MACE-MPA-0 (machine-learned potential) gives cubic gadolinium orthoaluminate (Pm-3m, No. 221) an atomic volume of 10.4 Å3/atom. As measured, GdAlO3 (Pnma) has a volume of 10.38 Å³/atom (295 K, diffraction).

HSE06@PBE gives monoclinic La2Lu2N3F3 (Pm, No. 6) a theoretical VBM–CBM gap of 2.33 eV.

PBEsol predicts that CuPt-type InGaAs2 (+1.5% biaxial strain in the (0001) plane) has a strain along the (0001) plane normal of -0.831 %.

non-SCC DFTB (tight binding) predicts that monoclinic silicon dioxide (C2/c, No. 15) (-1.6% biaxial strain in the (010) plane) has an atomic volume of 13.4 Å3/atom. In experiments on unstrained SiO2 (C2/c), the volume is 17.22 Å³/atom (diffraction).

MACE-MPA-0+D3(BJ) (machine-learned potential) gives Sc4AlN5 (R-3m) (+3% biaxial strain in the (0001) plane, other dimensions held) an energy difference ΔE with respect to the unstrained lattice of 31.75 meV atom⁻¹ and a mean biaxial stress (tension positive) of 14.83 GPa.

r²SCAN+D4 predicts that hexagonal Mg2SbSe2 (P63/mmc, No. 194) has a theoretical VBM–CBM gap of 0.00 eV.

PET-OMAD-S (machine-learned potential) predicts that rhombohedral Ni3In2 (R-3m, No. 166) (+1.2% shear strain between [11-20] and [1-100]) has an energy difference ΔE with respect to the unstrained lattice of 0.361 meV atom⁻¹ and a τ of 0.657 GPa.

PBEsol gives tetragonal Na3Hg (I4/mmm, No. 139) (on the lattice of Ce3Hg) a D(E) averaged from about 0.2 eV below to about 0.2 eV above E_F of 0.406 states/eV per atom and a mean magnitude of the group velocity on the Fermi surface of 7.836 10⁵ m/s.

PBE predicts that tetragonal Ba2FeSnO6 (P4/mmm, No. 123) (-0.75% uniaxial strain along [001]) has a net spin moment of 0.37 μB per atom.

PBEsol gives rhombohedral Y3Sc4N7 (R-3m, No. 166) (R-3m order with 14% unlike pairs) an atomic volume of 12.5 Å3/atom.

PET-OMat-S (machine-learned potential) predicts that CuNi3Sn2Bi (Cm) (-1% uniaxial strain along [001]) has an energy difference ΔE with respect to the unstrained lattice of 0.334 meV atom⁻¹ and a σ (uniaxial, tension positive) of -0.657 GPa.

PBE predicts that MoWO6 (P4mm) (+2.4% biaxial strain in the (110) plane) (remark: doubtful: the cells may differ in a second way, such as a distortion that only some of them made, so their differences needn't come from the stated change) has a theoretical VBM–CBM gap of 0.46 eV.

optB88-vdW gives HfTiSi2 (Pmc21) (+2.4% uniaxial strain along [100]) a D(E) averaged from about 0.2 eV below to about 0.2 eV above E_F of 0.265 states/eV per atom.

PBE gives rhombohedral HgZnSSe (R3m, No. 160) (remark: doubtful: it includes the strain energy of another functional's geometry) an enthalpy of formation of -0.45 eV per atom.

CHGNet 0.3.0 (machine-learned potential) gives rhombohedral LuLiH2F2 (R3m, No. 160) (at 8 GPa) an atomic volume of 10.3 Å3/atom.

SevenNet-0 (machine-learned potential) predicts that tetragonal Sr2AuGaO4 (P4/mmm, No. 123) has a bulk modulus B of 100 GPa.

MACE-MPA-0 (machine-learned potential) predicts that tetragonal Co6ZnGeC2 (P4/mmm, No. 123) has an elastic modulus C44 of 55.66 GPa.

PBE predicts that tetragonal SnTiSi2O8 (I-4m2, No. 119) has a theoretical VBM–CBM gap of 2.83 eV.

r2SCAN predicts that Nb2O5 (P2/m) has an atomic volume of 13.8 Å3/atom. Experiment gives Nb2O5 (C2/c) a volume of 11.91 Å³/atom (diffraction).

HSE06 predicts that orthorhombic bismuth trisulfide (Pnma, No. 62) (+2% uniaxial strain along [010], other dimensions held) has a theoretical VBM–CBM gap of 1.81 eV. Measurements on unstrained Bi2S3 (Pnma) find a band gap of 1.3 eV (298 K).

PBEsol predicts that rock-salt lead(II) selenide has a density ρ of 8.359 g/cm3, a nearest-neighbor distance averaged over all atoms of 3.052 Å, an a of 6.104 Å and a mean distance d_avg of the 6 nearest atoms from the Se site of 3.052 Å. In the lab, it shows a density of 8.15 g/cm³ (300 K) and a = 6.125 Å (cubic).

r2SCAN gives cubic SiGe7 (P-43m, No. 215) a theoretical VBM–CBM gap of 0.47 eV.

PBE predicts that cubic perovskite strontium zirconium oxide has a CBM effective mass of 0.51 m0.

PET-OMat-S+D3(BJ) (machine-learned potential) predicts that trigonal SnSSe (P-3m1, No. 164) has a bulk modulus B of 28 GPa.

r2SCAN gives tetragonal zinc silicon diarsenide (P4/mmm, No. 123) a D(E) averaged from about 0.2 eV below to about 0.2 eV above E_F of 0.415 states/eV per atom.

mBJ gives trigonal WMoSTe3 (P3m1, No. 156) (-2% uniaxial strain along [11-20]) (remark: doubtful) a CBM effective mass of 0.56 m0.

PBE gives rhombohedral Pb2Si3Ge5 (R3m, No. 160) (on the lattice of Sn2Si3Ge5) a nearest-neighbor distance averaged over all atoms of 2.476 Å and a mean distance d_avg of the 4 nearest atoms from the Pb site of 2.655 Å.

PET-OMat-S (machine-learned potential) gives WMoO5 (Amm2) a G_VRH of 76.86 GPa and a Hill-averaged Young's modulus of 201.2 GPa.

PBEsol predicts that Ba2FeNbO6 (P4/mmm) (remark: not the ground state) has an enthalpy of formation of -2.64 eV per atom.

r2SCAN predicts that monoclinic AgCuAl2 (P2/m, No. 10) (+2.4% biaxial strain in the (001) plane) (remark: doubtful) has a density of states at the Fermi level of 0.273 states/eV per atom.

PET-MAD-S 1.6+D3(BJ) (machine-learned potential) gives 3C-carborundum (F-43m, No. 216) (+2% biaxial strain in the (001) plane, other dimensions held) an energy difference ΔE with respect to the unstrained lattice of 12.15 meV atom⁻¹ and a mean biaxial stress (tension positive) of 9.143 GPa.

revPBE gives orthorhombic Nb2ZrMoO8 (Pmm2, No. 25) (+1.5% uniaxial strain along [010]) (remark: doubtful: the cells may be in different spin or electronic states, so their differences needn't come from the stated change) a net spin moment of 0.15 μB per atom.